Simulation summary

formula	system	functional	result	experiment
cubic gallium phosphide	-	PBE	V/N 20.8 Å³/atom	volume = 20.24 Å³/atom (diffraction)
(110)-oriented B1 sodium fluoride surface	11.3 Å film	RPBE	ionization energy 5.80 eV	-